ZnSiN₂ (zinc silicon nitride) (space group #187), pressure: 6 GPa by PBE+D4 -> atomic volume 10.9 Å3/atom
Zr₂MoN₃ (space group #164) by WC -> DOS within ~0.2 eV of E_F 0.512 states/eV per atom
InGaAlAs3 (space group Cm) by PET-MAD-S 1.6 (machine-learned potential) -> atomic volume 24.6 Å3/atom
SnGeSi₂O₈ (space group #156) by PBE0 -> theoretical bandgap 5.29 eV
CuSnO₂ (space group #99), under uniaxial strain of -3% in the [100] direction by PBE+D3(BJ) (remark: doubtful) -> strain energy E_s 5.864 meV atom⁻¹
ZrSi₂O₆ (space group #21) by HSE06@PBE -> theoretical minimum vertical band gap 7.002 eV
W2GeSiO8 (space group Cmm2) by PBEsol -> DOS within ~0.4 eV of E_F 0.282 states/eV per atom
SrMgF₄ (strontium magnesium fluoride) (space group #36), -2% biaxial strain parallel to (001) by PBE -> electron effective mass 0.54 m_e
BaSrFeH₆ (space group #216) by LDA -> atomic volume 11.8 Å3/atom
TaSnS₄, ultrathin sheet by PBEsol -> DOS within ~0.2 eV of E_F 0.415 states/eV per atom
CoAgCu6 (space group P4/mmm) by PBE (remark: doubtful) -> DOS within ~0.2 eV of E_F 0.587 states/eV per atom, electron spin polarization in an energy window around E_F -55.89 %
alpha-zirconium monosilicide (space group #62), -2.4% biaxial strain parallel to (001) by PBEsol -> atomic volume 16.7 Å3/atom [measured: unstrained ZrSi (Pnma): volume = 17.41 Å³/atom (diffraction)]
WTe₂ (tungsten telluride), ultrathin sheet, biaxial in-plane strain ε = +2% by HSEsol -> theoretical minimum vertical band gap 1.393 eV
MnPtAgPb (space group #215) by PBE -> net magnetization 1.07 μB/atom
Ta₂Ag (space group #164) by rSCAN -> DOS within ~0.2 eV of E_F 0.686 states/eV per atom, ⟨v_F⟩ 5.352 10⁵ m/s
PbSnO₃ (lead metastannate) (space group #99), pressure: 4 GPa by PBE -> atomic volume 13.8 Å3/atom [measured: PbSnO3 (Fd-3m) at ambient pressure: volume = 15.39 Å³/atom (diffraction)]